First-principles data

tetragonal HfFeMnSi2 (100) in I-4m2, no. 119, film thickness 7.4 Å; PBEsol; mean nearest-neighbor separation 2.377 Å; height difference between the highest and lowest nuclei in the film 5.961 Å; minimum interatomic distance 2.228 Å
Mn3Cr5Fe3Si5 in R3m; LDA (remark: doubtful); DOS within ~0.4 eV of EF 1.067 states/eV per atom; spin polarization near the Fermi level 29.63 %; maximum local spin moment 1.653 μB
monoclinic CdTlRbSe2 (010) in C2/m, no. 12, film thickness 8.8 Å; PBEsol; mean nearest-neighbor separation 2.806 Å; height difference between the highest and lowest nuclei in the film 7.007 Å; minimum interatomic distance 2.527 Å
Mg2AgGaS4 in I-42m; SevenNet-l3i5 (machine-learned potential); volume 23 Å3/atom
tetragonal Al2ZnSe4 in I41/amd, no. 141, point defect Sn_Al, sublattice concentration 1/8; HSE06; calculated largest eigenvalue gap in the neighborhood of the Fermi level 0.944 eV; calculated occupied-unoccupied gap 0.000 eV; vs observed: undoped Al2ZnSe4 (I-4): band gap 3.52 eV (13 K, optical energy gap)
HfZr2Zn3 in P4/mmm; vdW-DF-C09; DOS within ~0.2 eV of EF 0.257 states/eV per atom
LaZnAsN in R3m, (11-20) surface, 7.9 Å film; r2SCAN; surface formation energy 0.8 J m⁻²
chalcopyrite CdGeAs2 in I-42d, Cu substituting for Ge, 1 in 8; LDA; calculated occupied-unoccupied gap 0.000 eV
α-ZrNCl in Pmmn; CHGNet 0.3.0+D3(BJ) (machine-learned potential); volume 20 Å3/atom; vs observed: ZrNCl (R-3m): volume 17.29 Å³/atom (diffraction)
Pd2GeSi in P4mm; HSE06; calculated Eg 0.0 eV
orthorhombic Ag2SiSeTe2 in Cmc21, no. 36; PET-MAD-S 1.6 (machine-learned potential); formation energy from the elements -0.2 eV atom⁻¹
orthorhombic TaZrN3 (100) in Pnma, no. 62, film thickness 8.6 Å; EV93; E_vac − E_VBM 4.9 eV